DFT results

At the HISS level, Cd2HgSTe2 (I-4m2) shows a calculated widest gap near the Fermi level of 1.138 eV and a calculated gap between filled and empty levels of 1.138 eV. At the HSE06 hybrid DFT level, Sr2MnTe2F2 (P-4m2) shows a calculated widest gap near the Fermi level of 2.620 eV, a calculated gap between filled and empty levels of 2.620 eV and a largest spin moment on one atom of 4.566 μB. At the GW (G0W0@PBE) level, a substitutional lanthanum impurity at the yttrium site (LaY) (site 2 of 3) in InSc₂Y₃N₆ (Cm) (1-in-6 replacement) shows a calculated widest gap near the Fermi level of 1.210 eV and a calculated gap between filled and empty levels of 1.210 eV. According to r2SCAN meta-GGA, a substitutional phosphorus impurity at the oxygen site (PO) (site 2 of 3) in Cs₃HSe₂O₈ phase III (12.5% P-doped) (remark: doubtful) has a calculated widest gap near the Fermi level of 1.631 eV. According to HSE06 hybrid DFT, a substitutional silver impurity at the cadmium site (AgCd) in cubic perovskite rubidium cadmium fluoride (1-in-7 replacement) has a calculated widest gap near the Fermi level of 2.648 eV, a calculated gap between filled and empty levels of 1.888 eV, a net spin moment of the cell of 1 μB and a largest spin moment on one atom of 0.671 μB. At the AK13 level, S substituting for As (site 2 of 5) in In4Al3P2As5 (P1) (1 in 10) shows a calculated widest gap near the Fermi level of 1.622 eV and a calculated gap between filled and empty levels of 0.000 eV. According to DFT (PBEsol), a neutral missing sulfur atom (VS) (site 6 of 6) in Pb₅Mg₃S₈ (Amm2) (simulation box of 32 atoms) has a calculated widest gap near the Fermi level of 0.364 eV and a calculated gap between filled and empty levels of 0.364 eV. According to r2SCAN meta-GGA, a substitutional germanium impurity at the carbon site (GeC) in AcCN₂F (P2₁/m) (1-in-6 replacement) has a calculated widest gap near the Fermi level of 2.633 eV and a calculated gap between filled and empty levels of 2.633 eV. In the lab, TaNO (C2/m) shows an optical gap of 2.15 eV (roughly, at an unstated temperature). At the HSE06 hybrid DFT level, TaNO (C2/m) shows a calculated widest gap near the Fermi level of 3.426 eV and a calculated gap between filled and empty levels of 3.426 eV. At the r2SCAN+D3(BJ) level, a neutral missing astatine atom (VAt) in LaSAt (R3̄m) (simulation box of 24 atoms) shows a calculated widest gap near the Fermi level of 2.328 eV and a calculated gap between filled and empty levels of 0.264 eV. At the r2SCAN+D4 level, neutral nitrogen on the sulfur site (NS) in Li₉NS₃ (Pm3̄m) (simulation box of 52 atoms) shows a calculated widest gap near the Fermi level of 2.175 eV and a calculated gap between filled and empty levels of 0.610 eV. According to DFT (PBEsol), BiY₂SbO₈ (Cmmm) has a calculated widest gap near the Fermi level of 1.400 eV and a calculated gap between filled and empty levels of 0.391 eV. At the DD-RSH-CAM level, CdPb₃S₄ (Imm2) shows a calculated widest gap near the Fermi level of 1.432 eV and a calculated gap between filled and empty levels of 1.432 eV. According to HSE06 hybrid DFT, Sn₂BaO₃ (Pca2₁) has a calculated widest gap near the Fermi level of 1.921 eV and a calculated gap between filled and empty levels of 1.921 eV. According to DD-PBE0, GaTiF₅ (C2/c) has a calculated widest gap near the Fermi level of 4.021 eV and a calculated gap between filled and empty levels of 4.021 eV. At the r2SCAN+D3(BJ)-ATM level, Ca₂SrTeO₆ (R3̄) shows a calculated widest gap near the Fermi level of 4.190 eV and a calculated gap between filled and empty levels of 4.190 eV. Experiment gives BaTiO3 (tetragonal, P4mm) a band gap of 3.3 eV. According to HSE06 hybrid DFT, hexagonal barium titanate has a calculated widest gap near the Fermi level of 3.316 eV and a calculated gap between filled and empty levels of 3.316 eV. According to r2SCAN+rVV10, a substitutional aluminum impurity at the silicon site (AlSi) in SiBiSe₃ (R3̄) (1-in-6 replacement) has a calculated widest gap near the Fermi level of 0.782 eV and a calculated gap between filled and empty levels of 0.000 eV. At the DD-r2SCANH level, Rb2NaP (P63/mmc) shows a calculated widest gap near the Fermi level of 1.272 eV and a calculated gap between filled and empty levels of 1.272 eV. At the M08-SO level, a substitutional chlorine impurity at the fluorine site (ClF) (site 3 of 4) in Y₂SrF₈ (C2) (1-in-24 replacement) shows a calculated widest gap near the Fermi level of 10.49 eV and a calculated gap between filled and empty levels of 10.49 eV. According to r2SCAN+rVV10, a substitutional gallium impurity at the tin site (GaSn) (next to 3 S) in Sn₂SSe (R3m) (1-in-14 replacement) has a calculated widest gap near the Fermi level of 0.216 eV and a calculated gap between filled and empty levels of 0.000 eV. According to DD-PBE0, a substitutional phosphorus impurity at the oxygen site (PO) (5-fold site) in ZrCa₂O₄ (Pbam) (1-in-16 replacement) (remark: doubtful) has a calculated widest gap near the Fermi level of 2.321 eV. At the HSE06 hybrid DFT level, a neutral Si vacancy (site 1 of 3) in Ti4Pt4GeSi3 (R3m) (36-atom cell) shows a calculated widest gap near the Fermi level of 0.291 eV, a calculated gap between filled and empty levels of 0.000 eV, a net spin moment of the cell of 2 μB and a largest spin moment on one atom of 0.260 μB. According to HSE06 hybrid DFT, neutral selenium on the sulfur site (SeS) in HgCd₂S₂Se (I4̄m2) (simulation box of 30 atoms) has a calculated widest gap near the Fermi level of 1.258 eV and a calculated gap between filled and empty levels of 1.258 eV. At the HSEsol level, a neutral Mg vacancy in Mg2Cr3GaS8 (R-3m) (28-atom cell) (remark: not the ground state) shows a calculated widest gap near the Fermi level of 0.778 eV, a calculated gap between filled and empty levels of 0.139 eV, a net spin moment of the cell of 16 μB and a largest spin moment on one atom of 2.970 μB. According to WC, a substitutional selenium impurity at the arsenic site (SeAs) in Ga₄InP₃As₂ (I4̄m2) (1-in-6 replacement) has a calculated widest gap near the Fermi level of 0.687 eV and a calculated gap between filled and empty levels of 0.000 eV. According to HSE06 hybrid DFT, ZnHgCd₂Te₄ (Pmm2) has a calculated widest gap near the Fermi level of 1.201 eV and a calculated gap between filled and empty levels of 1.201 eV. According to HSE06 hybrid DFT, NaBC (P6₃/mmc) has a calculated widest gap near the Fermi level of 1.701 eV and a calculated gap between filled and empty levels of 1.701 eV. According to HSE06 hybrid DFT, a substitutional ruthenium impurity at the rhodium site (RuRh) in RhScTe (F4̄3m) (1-in-8 replacement) has a calculated widest gap near the Fermi level of 0.905 eV and a calculated gap between filled and empty levels of 0.000 eV. Experiment gives undoped PbS (Fm-3m) a band gap of 0.41 eV (powder, diffuse reflectance). According to LAK, a substitutional arsenic impurity at the lead site (AsPb) in galena (lead sulfide) (1-in-16 replacement) has a calculated widest gap near the Fermi level of 1.169 eV and a calculated gap between filled and empty levels of 0.000 eV. In experiments on undoped Cu2ZnGeS4 (stannite, I-42m), the band gap is 2.25 eV (300 K, direct). According to HSE06 hybrid DFT, Se substituting for Zn in stannite Cu2ZnGeS4 (I-42m) (1 in 4) has a calculated widest gap near the Fermi level of 1.648 eV and a calculated gap between filled and empty levels of 1.648 eV. At the HSE06 hybrid DFT level, a substitutional phosphorus impurity at the sulfur site (PS) in TlLiSSe (C2) (1-in-10 replacement) shows a calculated widest gap near the Fermi level of 1.260 eV, a calculated gap between filled and empty levels of 1.260 eV, a net spin moment of the cell of 1 μB and a largest spin moment on one atom of 0.557 μB.